Computed values

Within SevenNet-l3i5 (machine-learned potential), Hf2Nb2CrC5 (R3m, no. 160) is found to have a K_0 of 256 GPa.
AlN (Fm-3m) was studied in MACE-MPA-0 (machine-learned potential), where its K_0 equals 249 GPa. Experiment gives it a bulk modulus of 295 GPa (powder, diamond anvil cell equation of state).
Within rVV10, Sn2SSe (Pmc2_1, no. 26) is found to have a K_0 of 30 GPa.
δ-niobium(III) nitride was studied in DFT (r2SCAN), where its K_0 equals 324 GPa. Experimentally, NbN (Fm-3m) has a bulk modulus of 292 GPa (single crystal, from measured single-crystal elastic constants).
Within DFT (PBEsol), ScAuSTe (Pmm2, no. 25) is found to have a K_0 of 44 GPa.
Within PW91, cubic rubidium cadmium trichloride (Pm-3m, no. 221) (keeping the CsCdCl3 lattice) is found to have a K_0 of 27 GPa.
Within DFT (PBE), GaAlSb2 (C2/m, no. 12) is found to have a K_0 of 51 GPa.
InGa2AlS6 (R3, no. 146) was studied in SevenNet-0 (machine-learned potential), where its K_0 equals 74 GPa.
Ga5InP2As4 (R3, no. 146) was studied in MACE-MPA-0 (machine-learned potential), where its K_0 equals 66 GPa.
titanium (Fm-3m, no. 225) was studied in DFT (r2SCAN), where its K_0 equals 113 GPa. Experiment gives Ti (α (hcp), P63/mmc) a bulk modulus of 105.1 GPa.
Within PET-MAD-S 1.6 (machine-learned potential), TaSi4C5 (Imm2, no. 44) is found to have a K_0 of 208 GPa.
TiO2 (P3221) was studied in DFT (PBEsol), where its K_0 equals 43 GPa. Experiment gives TiO2 (tetragonal) a bulk modulus of 206 GPa (polycrystal, 293 K).
TaNbMoSi6 (P2) was studied in PET-MAD-S 1.6 (machine-learned potential), where its K_0 equals 177 GPa.
Within PET-OMat-S (machine-learned potential), Cu3SbTe4 (Pm-3m, no. 221) is found to have a K_0 of 65 GPa.
NiPd (P6_3/mmc, no. 194) was studied in MACE-MPA-0 (machine-learned potential), where its K_0 equals 172 GPa.
TiNb2N3 (P-3m1, no. 164) was studied in PET-OMat-S (machine-learned potential), where its K_0 equals 270 GPa.
Zn3STe2 (I-4m2) was studied in MACE-MPA-0 (machine-learned potential), where its K_0 equals 48 GPa.
InGaS2 (P63mc) was studied in SevenNet-l3i5+D3(BJ) (machine-learned potential), where its K_0 equals 38 GPa.
elemental ruthenium (Fm-3m, no. 225) was studied in SevenNet-l3i5 (machine-learned potential), where its K_0 equals 318 GPa. Measurements on Ru (P63/mmc) find a bulk modulus of 320.8 GPa (300 K).
Within PET-MAD-S 1.6 (machine-learned potential), Al2NP (P3m1) is found to have a K_0 of 122 GPa.
ZrNbO4 (P21) was studied in MACE-MPA-0 (machine-learned potential), where its K_0 equals 163 GPa.
gray tin (elemental tin) was studied in WC, where its K_0 equals 43 GPa. Experimentally, Sn (Fd-3m) has a bulk modulus of 42.5 GPa (semiconducting form).
K4SbTaO6 (P3, no. 143) was studied in DFT (r2SCAN), where its K_0 equals 45 GPa.
WS3 (Pm-3m) was studied in DFT (LDA), where its K_0 equals 110 GPa.